Calculated properties

Rb$_4$NCl (C2/m, #12), (001) in-plane biaxial strain of -3.6% by PBEsol → a-axis length 14.44 Å, b 4.357 Å, unit-cell parameter c 8.324 Å, ρ$_{calc}$ 2.514 g/cc, average distance from each atom to its closest neighbor 2.874 Å, minimum first-shell distance around N 2.773 Å
Sn4S7Se (P3m1), +4.5% uniaxial strain along [0001] by PBEsol → computed E$_{gap}$ 0.5 eV
KMnZrF7 (#63) by PBE+U → V/N 15 Å³ per atom
ordered NbS$_{1.5}$Se$_{0.5}$, 2D slab by PBE (remark: doubtful) → electron work function 6.0 eV
ordered AlP$_{0.75}$Sb$_{0.25}$ (Cm, #8), +2.4% shear, axes [010] and [001] by r2SCAN → conduction-band effective mass 0.33 m_e
MgCd2HgTe4 (Pm) by PBEsol → enthalpy of formation -0.4 eV per atom
ordered Hg$_{0.5}$Zn$_{0.5}$Te (P3m1, #156) by SevenNet-l3i5 (machine-learned potential) (remark: without LO-TO splitting) → maximum zone-center phonon frequency (no LO-TO splitting) 149 cm^-1
WV5N6 (C2/m) by r2SCAN → average DOS within approximately ±0.4 eV of the Fermi level 0.430 states/eV per atom
AsGa3N4 (P3m1), on the lattice of InGa3N4 by GFN1-xTB (tight binding) (remark: without LO-TO splitting) → maximum zone-center phonon frequency (no LO-TO splitting) 549 cm^-1
BaTiO2 (R3m) by PBE → average DOS within approximately ±0.2 eV of the Fermi level 0.659 states/eV per atom, Fermi velocity averaged over the Fermi surface 2.312 10⁵ m/s, near-E$_F$ spin polarization 19.46 %, largest single-site spin moment (m$_{max}$) 0.307 μ_B
Ba$_3$MnNiO$_6$ (C2/c, #15) by PBE+U → magnetic moment per atom 0.5 μB per atom
ScLu$_2$AlO$_6$ (R3, #146) by SevenNet-0 (machine-learned potential) → min. optical phonon freq. at Γ (imag. as negative) 125.0 cm^-1
MgMn$_4$O$_8$ (R$\bar{3}$m, #166), spin-polarized, FM by PBEsol → average DOS within approximately ±0.4 eV of the Fermi level 0.383 states/eV per atom, near-E$_F$ spin polarization -91.63 %, largest single-site spin moment (m$_{max}$) 2.147 μ_B
W$_5$Mo$_2$ (Fmmm, #69) by PET-OMat-S (machine-learned potential) → modulus of rigidity (Hill average) 134.7 GPa, VRH Young's modulus 348.3 GPa
paraelectric LN by PBE → enthalpy of formation -2.5 eV per atom; vs lab value: LiNbO3 (rhombohedral, R3c): formation enthalpy = -1342 kJ/mol (powder, 298 K, oxide melt solution calorimetry with thermochemical cycle)
ordered Sr$_{0.5}$Ca$_{0.5}$Hf$_{0.5}$Zr$_{0.5}$O$_3$ (F$\bar{4}$3m, #216), under 12 GPa by HSE06@PBE → computed E$_{gap}$ 5.5 eV